Calculated properties

Within rigid-ion Morse (force field), Ba<sub>4</sub>Ti<sub>3</sub>O<sub>10</sub> in Cmce (uniaxial strain ε = -2.4% along [010]) (remark: doubtful) is found to have an E(ε) − E(0) of 5.506 meV atom⁻¹ and a σ<sub>uniaxial</sub> (tensile > 0) of -5.440 GPa.

Within DFT-r2SCAN, a two-dimensional structure of indium monosulfide (uniaxial strain of +1.6% in the sheet plane, transverse to the shortest primitive vector) is found to have a computed band-gap energy of 2.09 eV.

Within DFT-PBEsol, HfZr<sub>2</sub>SiO<sub>8</sub> in Amm2 is found to have a formation enthalpy of -3.19 eV/atom.

Within DFT-PBEsol, anatase TiO2 in I41/amd (-3% biaxial strain in the (110) plane) is found to have a volume per atom of 11.0 Å³/atom. Experiment gives unstrained TiO2 (I41/amd) a volume of 11.36 Å³/atom (diffraction).

Within DFT-PBE, tetragonal hafnium oxide is found to have a formation enthalpy of -3.44 eV/atom. Experiment gives HfO2 (phase not stated) a formation enthalpy of -1146 kJ/mol.

CsKTeCl<sub>6</sub> in F-43m (uniaxial strain ε = +1% along [110]) was studied in DFT-PBE, where its volume per atom equals 32.9 Å³/atom.

Ba<sub>2</sub>Fe<sub>2</sub>OS<sub>2</sub>F<sub>2</sub> in I4/mmm (uniaxial strain ε = -2.4% along [001]) was studied in DFT-PBEsol, where its volume per atom equals 17.1 Å³/atom. Experimentally, unstrained Ba2Fe2OS2F2 (I4/mmm) has a volume of 18.03 Å³/atom (diffraction).

Within DFT-PBEsol, Sc<sub>3</sub>In<sub>2</sub>AlN<sub>6</sub> in P3m1 (+1.5% biaxial (0001) strain at constant perpendicular cell length) is found to have a hole effective mass (harmonic mean over directions) of 0.559 m₀, an E(ε) − E(0) of 7.568 meV atom⁻¹ and a mean biaxial stress (tension positive) of 7.289 GPa.

ordered In<sub>0.25</sub>Ga<sub>0.5</sub>Al<sub>0.25</sub>Sb in Pmm2 was studied in DFT-PBEsol, where its formation enthalpy equals -0.10 eV/atom.

A two-dimensional structure of ordered WS<sub>1.5</sub>Se<sub>0.5</sub> (in the Re<sub>2</sub>S<sub>3</sub>Se lattice) was studied in DFT-r2SCAN (remark: doubtful), where its electron affinity equals 3.95 eV.

Within DFT-PBE, CaSc<sub>2</sub>NbO<sub>6</sub> in R32 (at 9 GPa) is found to have a volume per atom of 11.9 Å³/atom.

Within DFT-PBEsol, Li<sub>9</sub>P<sub>2</sub>N in R-3m (+3% biaxial (10-10) strain at constant perpendicular cell length) is found to have an electron effective mass of 0.39 m₀.

Within PET-OMat-S (machine-learned potential), Mn<sub>2</sub>NiAgAl<sub>4</sub> in Pmmm is found to have a lowest ω<sub>opt</sub>(Γ) (< 0 if imaginary) of 72.26 cm⁻¹.

ordered TiS<sub>0.25</sub>Se<sub>0.25</sub>Te<sub>1.5</sub> in Pm was studied in r²SCAN+rVV10 (remark: doubtful: it includes the strain energy of another functional's geometry), where its formation enthalpy equals -0.85 eV/atom.

Within WC, Li<sub>2</sub>Pt in P6/mmm (in the Li<sub>2</sub>Zn lattice) is found to have a density of states within about 0.2 eV of the Fermi energy of 0.335 states/eV per atom, an average Fermi velocity of 6.363 10⁵ m/s and a C<sub>12</sub> of 24.15 GPa.

ScCrInC in P-6m2 (in the ScNbInC lattice) was studied in DFT-PBE, where its magnetic moment per atom equals 0.46 μB/atom.

θ-alumina ((001)-plane biaxial strain: -3%) was studied in rigid-ion Morse (force field), where its E(ε) − E(0) equals 12.70 meV atom⁻¹ and its mean biaxial stress (tension positive) equals -6.044 GPa.

BeZn<sub>3</sub>Te<sub>4</sub> in Cc was studied in DFT (LDA) (remark: doubtful: it includes the strain energy of another functional's geometry), where its energy relative to the Cm ordering with 42% unlike pairs equals 0.088 meV atom⁻¹.

Within rVV10, ordered ScIn<sub>0.5</sub>Ga<sub>0.5</sub>Se<sub>3</sub> in R3 ((0001)-plane biaxial strain: +1%) (remark: doubtful: the gap is so narrow that the bands may be inverted) is found to have a hole effective mass (harmonic mean over directions) of 0.637 m₀.

Within SevenNet-0+D3(BJ) (machine-learned potential), orthorhombic dicalcium silicide (uniaxial strain ε = -3% along [010]) is found to have a lowest ω<sub>opt</sub>(Γ) (< 0 if imaginary) of 83.32 cm⁻¹.

Within B3PW91, ordered Sn<sub>0.125</sub>Si<sub>0.375</sub>Ge<sub>0.5</sub> in P-43m ((111)-plane biaxial strain: -1.5%) is found to have a computed band-gap energy of 1.30 eV.

NbTa in Cmmm was studied in LAK, where its volume per atom equals 19.1 Å³/atom.

SrSnZr2O6 in P4/mmm (at 4 GPa) was studied in HSE06@PBE, where its computed lowest direct bandgap equals 4.205 eV.

Within rev-vdW-DF2, In2PCl in P-6m2 is found to have a formation enthalpy of -0.26 eV/atom.

Within DFT-PBEsol, vanadium nitride in Fm-3m (in the NbN lattice) is found to have a magnetic moment per atom of 0.47 μB/atom.

HgCu<sub>4</sub>S<sub>3</sub>Se<sub>2</sub> in Cm was studied in MACE-MPA-0 (machine-learned potential), where its volume per atom equals 20.6 Å³/atom.

SnGe4SeTe4 in Cm (+1% biaxial strain in the (010) plane) was studied in HSE06@PBE, where its computed band-gap energy equals 0.68 eV.

W<sub>2</sub>NbCrN<sub>4</sub> in P3m1 ((0001)-plane biaxial strain: +1%) was studied in DFT-r2SCAN, where its unit-cell parameter a equals 2.869 Å, its unit-cell edge length c equals 22.34 Å, its calculated density equals 11.86 g/cc, its average nearest-neighbour interatomic distance equals 2.139 Å, its distance from tungsten to the closest atom in its first coordination shell equals 2.125 Å and its maximum first-shell bond length around tungsten equals 2.270 Å.

Within SevenNet-l3i5 (machine-learned potential), Zr<sub>3</sub>Si<sub>5</sub>C<sub>8</sub> in P3m1 (uniaxial strain ε = -1% along [0001]) is found to have a volume per atom of 12.7 Å³/atom.

Within HSEsol, Cs<sub>4</sub>TiSnCl<sub>12</sub> in P4/mmm (at 2 GPa) is found to have a computed band-gap energy of 3.61 eV.

Within MACE-MPA-0 (machine-learned potential), ordered Hf<sub>0.4</sub>Zr<sub>0.2</sub>Ti<sub>0.4</sub>N in R-3m (uniaxial strain ε = -1.5% along [0001]) is found to have an E(ε) − E(0) of 2.302 meV atom⁻¹ and a σ<sub>uniaxial</sub> (tensile > 0) of -4.471 GPa.

RePC in Pmm2 was studied in DFT-PBE, where its unit-cell parameter a equals 2.827 Å, its b equals 4.932 Å, its unit-cell edge length c equals 5.510 Å, its calculated density equals 9.908 g/cc and its average nearest-neighbour interatomic distance equals 1.827 Å.